Computed values

## Ca2PbF6 (10-10) surface in No. 164, film 13.7 angstroms in thickness
PBE0@PBE results
theoretical energy band gap: 6.79 eV

## Mg2SnSiO6 in Cc
HSE06@PBE results
theoretical energy band gap: 4.42 eV

## ScGe2SbS5 in No. 156, 2D form, 1L
HSE06 results
theoretical energy band gap: 1.16 eV

## TiSiO4 in Cmmm, (010) surface, 6.3 Å film
vdW-DF-cx results
theoretical energy band gap: 1.44 eV

## ScGaN2 in R-3m
LDA results
theoretical energy band gap: 1.35 eV

## B2NP (11-20) surface in No. 160, film 8.7 angstroms in thickness
WC results
theoretical energy band gap: 0.21 eV

## HfZrSe4 (100) surface in No. 119, film 7.9 angstroms in thickness
HSE06 results
theoretical energy band gap: 1.08 eV

## C14 Mn2Ta
r²SCAN results
theoretical energy band gap: 0.00 eV

## BiCo4Zr4Sb3 in No. 215
PBEsol results
theoretical energy band gap: 1.03 eV

## TiNbN2 in P4/mmm
MS2 results
theoretical energy band gap: 0.00 eV

## Hf5C2N3 (100) surface in No. 166, film 11.2 angstroms in thickness
r²SCAN results
theoretical energy band gap: 0.00 eV

## TaYSe6 in No. 6
r2SCAN+D3(BJ) results
theoretical energy band gap: 0.00 eV

## Lu2Pd2Pb in P4/mbm, (100) surface, 11.5 Å film
LDA results
theoretical energy band gap: 0.00 eV

## GeCSi3 in No. 8
GFN1-xTB (tight binding) results
remark: doubtful: so small a gap may close between the k-points
theoretical energy band gap: 0.03 eV

## smithsonite (zinc(II) carbonate)
PBE+D3 results
theoretical energy band gap: 3.59 eV

## CdMg, (110)-oriented film, thickness of about 8 Å, with substitution of the outermost Cd by Pb
PBE results
theoretical energy band gap: 0.00 eV

## CrB in Cmcm, (001) surface, 7.3 Å film
PBEsol results
remark: doubtful
theoretical energy band gap: 0.00 eV
lab value: bulk CrB (orthorhombic, Bf type, Cmcm): band gap = 0 eV (metallic, no gap)

## Ni2PtCo2 (11-20) surface in No. 160, film 7.7 angstroms in thickness
PBE results
theoretical energy band gap: 0.00 eV

## MgWO4 (magnesium wolframate) in No. 141
PBE0@PBE results
theoretical energy band gap: 6.88 eV
lab value: MgWO4 (wolframite, P2/c): band gap = 4.06 eV (direct, optical absorption)

## GeSi5 (010) surface in No. 44, 5.8-Å-thick slab passivated with hydrogen
PBE0@PBE results
theoretical energy band gap: 2.78 eV

## ScTaO4 in C2/c, (010) surface, 5.4 Å film
PBE results
theoretical energy band gap: 3.67 eV

## Heusler InCu2Lu (110) surface in No. 225, film 7.0 angstroms in thickness
PBE results
theoretical energy band gap: 0.00 eV

## Ru2YSi2 (100) surface in No. 139, film 4.1 angstroms in thickness
WC results
theoretical energy band gap: 0.00 eV

## scrutinyite-type tin(IV) oxide (010) surface, film 8.7 angstroms in thickness
revPBE+D3(BJ) results
theoretical energy band gap: 1.01 eV
lab value: SnO2 (Pbcn): band gap = 3.74 eV (film, optical transmission)